Relaxed structures from a DFT study of Fe on Ge's site in GeO2 (P42/mnm)

They can include metastable forms and reference structures, such as a clean host or a free molecule. Learned potentials proposed many of the starting structures, and made any amorphous part.

A periodic cell (FeGe31O64, net moment 4 μB), relaxed in HSE06 with forces of up to 0.11 eV/Å left:
96
Lattice="0 8.8233 -5.7402 8.8233 0 -5.7402 -8.8233 0 -5.7402" pbc="T T T"
O 0.847 7.977 -15.797
O 1.345 5.773 -14.359
O -1.354 7.471 -14.357
O 0.86 3.571 -12.919
O -0.856 5.267 -12.916
Ge -2.204 6.621 -12.919
Ge 2.205 6.619 -12.921
O -3.558 7.969 -12.916
O 0.851 7.973 -12.92
O 5.253 7.964 -12.919
O -1.349 3.058 -11.482
Ge 0.003 4.416 -11.482
O -3.06 5.765 -11.482
O 1.351 5.77 -11.482
O -5.767 7.476 -11.482
O -1.351 7.474 -11.482
O 3.054 7.473 -11.482
Ge 4.408 8.821 -11.482
O -0.852 0.853 -10.051
Ge 2.219 2.221 -10.053
Ge -6.609 6.61 -10.052
Ge 6.603 6.605 -10.053
Ge -2.214 2.215 -10.049
O -3.559 3.559 -10.049
O 0.858 3.57 -10.045
O 5.269 3.555 -10.037
O -5.266 5.267 -10.049
O -0.856 5.267 -10.048
O 3.554 5.27 -10.038
Ge -2.204 6.621 -10.044
Ge 2.207 6.617 -10.044
O -3.558 7.968 -10.047
O 0.853 7.971 -10.045
O 5.253 7.965 -10.045
Ge -0.003 0.003 -8.61
O -3.055 1.349 -8.617
O 1.353 1.355 -8.617
O -5.761 3.063 -8.614
O -1.348 3.056 -8.617
O 3.062 3.064 -8.61
Ge -4.412 4.412 -8.61
Ge -0.001 4.413 -8.612
Ge 4.411 4.413 -8.614
O -3.063 5.761 -8.614
O 1.347 5.77 -8.606
O 5.76 5.762 -8.61
O -5.772 7.478 -8.619
O -1.354 7.471 -8.606
O 3.054 7.477 -8.606
Ge 0.002 8.822 -8.614
O -5.254 0.86 -7.179
O -0.854 0.854 -7.178
O 3.557 0.857 -7.176
Ge -6.604 2.221 -7.17
Ge -2.208 2.208 -7.179
Ge 2.203 2.205 -7.179
Ge 6.608 2.216 -7.172
O -3.555 3.555 -7.185
O 0.855 3.558 -7.176
O 5.265 3.558 -7.174
O -5.27 5.271 -7.186
O -0.86 5.255 -7.179
O 3.557 5.267 -7.175
Ge -2.22 6.604 -7.171
Ge 2.213 6.611 -7.174
O 0.851 7.973 -7.173
Ge -4.409 0.005 -5.741
Ge 0 0.001 -5.741
O 5.766 1.349 -5.742
O -7.419 1.406 -5.742
O -3.055 1.353 -5.741
O 1.35 1.352 -5.742
O -5.735 3.09 -5.742
O -1.352 3.055 -5.741
O 3.059 3.061 -5.742
Ge -4.412 4.413 -5.742
Ge -0.005 4.409 -5.741
Ge 4.411 4.413 -5.742
O -3.09 5.735 -5.742
O 1.348 5.767 -5.742
O -1.406 7.42 -5.742
O -5.254 0.861 -4.304
O -0.853 0.853 -4.304
O 3.556 0.857 -4.307
Ge -2.207 2.207 -4.302
Ge 2.203 2.204 -4.305
O 0.855 3.558 -4.307
O -0.861 5.254 -4.304
Ge -4.412 0.001 -2.872
Ge 4.411 0.001 -2.872
O -3.053 1.347 -2.864
O 1.353 1.355 -2.866
O -1.346 3.053 -2.864
Ge 0 4.413 -2.872
O -0.848 0.848 -1.427
Fe -0.001 0.001 -0.002

A periodic cell (FeGe31O64, net moment 2 μB), relaxed in DD-RSH-CAM with forces of up to 0.22 eV/Å left:
96
Lattice="0 8.8233 -5.7402 8.8233 0 -5.7402 -8.8233 0 -5.7402" pbc="T T T"
O 0.845 7.979 -15.784
O 1.354 5.77 -14.352
O 3.053 7.47 -14.352
O -1.355 7.47 -14.347
O 0.848 3.558 -12.915
O -0.851 5.262 -12.917
Ge -2.208 6.617 -12.917
Ge 2.203 6.62 -12.915
O -3.563 7.973 -12.917
O 0.851 7.973 -12.915
O 5.266 7.976 -12.915
O -1.355 3.059 -11.481
Ge -0.003 4.412 -11.482
O -3.057 5.767 -11.482
O 1.354 5.766 -11.482
O -5.766 7.47 -11.481
O -1.357 7.468 -11.482
O 3.058 7.471 -11.482
Ge -4.413 8.822 -11.482
Ge -2.202 2.202 -10.051
O 5.26 3.563 -10.051
O 3.562 5.262 -10.052
Ge -6.623 6.623 -10.051
O -0.846 0.847 -10.045
Ge 2.198 2.199 -10.036
O -3.561 3.561 -10.045
O 0.848 3.558 -10.048
O -5.263 5.264 -10.045
O -0.85 5.262 -10.046
Ge -2.208 6.617 -10.047
Ge 2.203 6.621 -10.05
Ge 6.624 6.626 -10.036
O -3.563 7.974 -10.046
O 0.85 7.974 -10.048
O 5.265 7.976 -10.048
Ge -0.001 0.001 -8.615
O -3.054 1.356 -8.611
O 1.354 1.355 -8.607
O -5.767 3.059 -8.612
O -1.356 3.055 -8.611
O 3.057 3.059 -8.611
Ge -4.412 4.413 -8.613
Ge 0 4.413 -8.611
Ge 4.411 4.413 -8.611
O -3.058 5.767 -8.612
O 1.355 5.771 -8.612
O 5.765 5.767 -8.611
O -1.355 7.47 -8.618
O 3.053 7.47 -8.612
O -5.267 0.85 -7.175
O -0.852 0.853 -7.176
O 3.562 0.852 -7.177
Ge -6.625 2.2 -7.188
Ge -2.205 2.205 -7.174
Ge 2.207 2.208 -7.177
Ge 6.621 2.202 -7.171
O -3.563 3.563 -7.172
O 0.85 3.563 -7.177
O 5.262 3.562 -7.178
O -5.261 5.262 -7.172
O -0.849 5.268 -7.176
O 3.56 5.264 -7.178
Ge -2.199 6.626 -7.187
Ge 2.201 6.623 -7.171
O 0.846 7.978 -7.179
Ge -0.001 0.002 -5.743
Ge 4.412 0.003 -5.742
O -7.49 1.335 -5.742
O -3.06 1.355 -5.742
O 1.357 1.358 -5.741
O 5.765 1.355 -5.741
O -5.787 3.039 -5.741
O -1.354 3.06 -5.742
O 3.056 3.058 -5.742
Ge -4.412 4.413 -5.742
Ge 0.002 4.414 -5.742
Ge 4.411 4.412 -5.741
O -3.038 5.787 -5.741
O 1.354 5.767 -5.741
O -1.335 7.491 -5.741
O -5.267 0.85 -4.308
O -0.851 0.852 -4.307
O 3.562 0.851 -4.306
Ge -2.204 2.205 -4.311
Ge 2.207 2.209 -4.306
O 0.849 3.563 -4.306
O -0.849 5.267 -4.308
Ge -4.412 0.002 -2.871
Ge -0.001 0.001 -2.867
Ge 4.411 0.001 -2.871
O -3.053 1.357 -2.873
O 1.354 1.355 -2.877
O -1.356 3.054 -2.872
Ge -0.001 4.412 -2.871
O -0.847 0.848 -1.439
Fe 0 0.001 -0.002

A periodic cell (FeGe31O64, net moment 4 μB), relaxed in DD-RSH-CAM:
96
Lattice="0 8.8233 -5.7402 8.8233 0 -5.7402 -8.8233 0 -5.7402" pbc="T T T"
O 0.853 7.971 -15.762
O -1.358 7.467 -14.354
O 0.855 3.574 -12.919
O -0.854 5.263 -12.917
Ge -2.205 6.62 -12.919
Ge 2.206 6.617 -12.918
O -3.562 7.971 -12.916
O 0.849 7.974 -12.914
O 5.249 7.969 -12.919
O -1.354 3.054 -11.482
Ge 0.002 4.416 -11.482
O -3.058 5.767 -11.482
O 1.354 5.771 -11.483
O -5.771 7.471 -11.482
O -1.355 7.47 -11.482
O 3.053 7.47 -11.483
Ge 4.408 8.822 -11.482
Ge 2.219 2.221 -10.054
Ge 6.603 6.605 -10.054
O 0.852 7.972 -10.052
O -0.858 0.858 -10.017
Ge -2.217 2.218 -10.046
O -3.563 3.563 -10.048
O 0.854 3.573 -10.045
O 5.265 3.558 -10.038
O -5.261 5.262 -10.048
O -0.854 5.263 -10.047
O 3.557 5.266 -10.04
Ge -6.604 6.604 -10.05
Ge -2.205 6.62 -10.045
Ge 2.208 6.616 -10.048
O -3.562 7.971 -10.047
O 5.25 7.97 -10.045
Ge -0.004 0.005 -8.595
O -3.056 1.356 -8.614
O 1.357 1.359 -8.613
O -5.764 3.061 -8.614
O -1.356 3.056 -8.614
O 3.059 3.061 -8.61
Ge -4.412 4.412 -8.608
Ge -0.001 4.413 -8.612
Ge 4.411 4.413 -8.615
O -7.47 5.772 -8.617
O -3.06 5.764 -8.614
O 1.355 5.769 -8.61
O 5.763 5.765 -8.609
O -5.772 7.471 -8.617
O -1.358 7.467 -8.61
O 3.054 7.469 -8.61
Ge 0.003 8.821 -8.628
O -5.251 0.855 -7.179
O -0.853 0.853 -7.171
O 3.56 0.854 -7.177
Ge -6.604 2.22 -7.169
Ge -2.209 2.209 -7.176
Ge 2.204 2.206 -7.178
Ge 6.603 2.221 -7.174
O -3.558 3.559 -7.184
O 0.852 3.562 -7.176
O 5.26 3.564 -7.175
O -5.267 5.267 -7.186
O -0.855 5.252 -7.179
O 3.561 5.263 -7.175
Ge -2.22 6.605 -7.169
Ge 2.216 6.608 -7.177
O 0.857 7.967 -7.206
Ge -4.409 0.004 -5.741
Ge -0.001 0.001 -5.741
O -7.414 1.411 -5.742
O -3.054 1.356 -5.741
O 1.354 1.355 -5.742
O 5.77 1.355 -5.742
O -5.735 3.09 -5.742
O -1.355 3.054 -5.741
O 3.057 3.059 -5.742
Ge -4.412 4.413 -5.742
Ge -0.003 4.409 -5.741
Ge 4.411 4.413 -5.742
O -3.089 5.736 -5.742
O 1.353 5.771 -5.742
O -1.411 7.414 -5.742
O -5.251 0.856 -4.304
O -0.851 0.851 -4.309
O 3.56 0.854 -4.307
Ge -2.208 2.208 -4.305
Ge 2.204 2.205 -4.305
O 0.853 3.562 -4.306
O -0.856 5.251 -4.304
Ge -4.412 0.001 -2.872
Ge 4.411 0.001 -2.872
O -3.053 1.355 -2.867
O 1.357 1.358 -2.87
O -1.354 3.054 -2.867
Ge 0 4.413 -2.872
O -0.854 0.855 -1.462
Fe 0 0.001 -0.002
